DFT results

## Co<sub>10</sub>CuPd (space group P-6m2)
DFT (PBEsol) results
formation energy from the elements: 0.07 eV atom⁻¹

## CaHfN<sub>2</sub>O<sub>8</sub> (space group P-3)
MACE-MPA-0 (machine-learned potential) results
formation energy from the elements: -1.40 eV atom⁻¹

## Ti<sub>3</sub>TaCo<sub>4</sub> (space group P4/mmm)
SevenNet-l3i5 (machine-learned potential) results
formation energy from the elements: -0.35 eV atom⁻¹

## Pd<sub>4</sub>In (space group Imma)
HSE06 hybrid DFT results
formation energy from the elements: -0.46 eV atom⁻¹

## Y<sub>2</sub>PtPd<sub>3</sub> (space group R-3m)
DFT-LDA results
remark: doubtful: it includes the strain energy of another functional's geometry
formation energy from the elements: -0.90 eV atom⁻¹

## Cd<sub>2</sub>InTaO<sub>6</sub> (space group R3)
DFT-LDA results
remark: doubtful: it includes the strain energy of another functional's geometry
formation energy from the elements: -2.14 eV atom⁻¹

## ordered Ta<sub>0.5</sub>Nb<sub>0.5</sub>N (space group P-3m1)
DFT-LDA results
remark: doubtful: it includes the strain energy of another functional's geometry
formation energy from the elements: -1.38 eV atom⁻¹

## AlB2-type ScB<sub>2</sub>
TM results
formation energy from the elements: -0.88 eV atom⁻¹
experiment: formation enthalpy = -307 kJ/mol (298 K, solute-solvent drop calorimetry)